crystal	space group	system	functional	atomic volume [Å³ per atom]	experimental value
monoclinic NaOH	P2_1/m	-	r²SCAN	10	volume 10.98 Å³/atom (diffraction)
tetragonal Ni4Ti4Ge7	I4/mmm	-	GGA-PBE	14	-
tetragonal ordered Sn0.5Si0.5O2	I4_1md	-	PET-MAD-S 1.6+D3(BJ) (machine-learned potential)	10	-
Pb3Se2Te	C2/m	+1% biaxial strain in the (001) plane	PET-OMat-S (machine-learned potential)	32	-
cubic ordered Sr0.875Ca0.125ZrO3	Pm-3m	-	GGA-PBE	15	-
hcp Ag	-	-	revPBE+D3(BJ)	17	volume 17.81 Å³/atom (diffraction)
L10 NiFe	-	-4.5% biaxial strain in the (001) plane	r²SCAN	11	unstrained NiFe (P4/mmm): volume 11.49 Å³/atom (diffraction)
rhombohedral InBiNi2O6	R3	-	GGA-PBEsol	11	-